Formula, Symmetry, Case, Functional, Result, experiment
C3NH5Br, P-1, "two-dimensional (2D) nanosheet, 1 layer", PET-OMat-S+D3(BJ) (machine-learned potential), cleavage energy 0.2 J/m², -
Ba2SrIn2As4, C2/m, -, HSE06, average nearest-neighbor distance for arsenic atoms 2.657 Å, -
A15 SnTa3, -, "lead substituting for tantalum, 1 in 24", PBEsol, substitution energy 1.6 eV, -
CuHf4Zn, P4/mcc, -, PET-OMat-S (machine-learned potential), elastic modulus C44 36.21 GPa; ν_H 0.380; longitudinal acoustic velocity (polycrystalline average) 3.414 km/s; v_t (polycrystal) 1.503 km/s; θ_D from elastic constants 189.3 K, -
CuGaY4Zn2, R-3m, "(11-20) surface plane, 7.4 Å film", PBEsol, WF 3.6 eV, -
Ag3CsSe2, C2/m, -, r²SCAN+rVV10, mean atomic volume 26 A^3/atom, volume 26.02 Å³/atom (diffraction)
Sc4Ag2ZnGa, R-3m, -, r2SCAN, mean atomic volume 19 A^3/atom, -
BeHgS2, Pna2_1, "(100) surface plane, 12.8 Å film", HSE12s, calculated lowest direct bandgap 2.785 eV, -